Simulation summary

According to r²SCAN, Ca3AuN (Pm-3m) has an atomic volume of 22 Å³ per atom. Experiment gives it a volume of 22.42 Å³/atom (diffraction).
At the r²SCAN+rVV10 level, chromium orthovanadate-III(112) (remark: about 0.9 eV less on a face of like energy) shows a semilocal electron affinity χ = E_vac − EC of 5.04 eV and a semilocal ionization energy of 7.01 eV.
According to r²SCAN, Y2Sc3Rh2 (C2/m) has an atomic volume of 23 Å³ per atom.
At the r²SCAN level, RbHfF5 (Cmce) shows a theoretical density of 5.71 g/cc, a decomposition energy (negative if stable) of -24 meV atom⁻¹ and an energy of cohesion of 5.50 eV per atom.
At the r²SCAN level, V4Ni5 (I4/mmm) shows a formation enthalpy of -0.1 eV per atom.
At the r²SCAN level, Heusler Co2NbSn shows a B0 of 188 GPa.
At the r²SCAN+rVV10 level, In3AlO6 (Ia-3) shows a theoretical density of 6.56 g/cc, a decomposition energy (negative if stable) of 68 meV atom⁻¹ and an energy of cohesion of 5.08 eV per atom.
According to r²SCAN+rVV10, lutetium(III) chloride (P6_3/mmc) has an atomic volume of 31 Å³ per atom.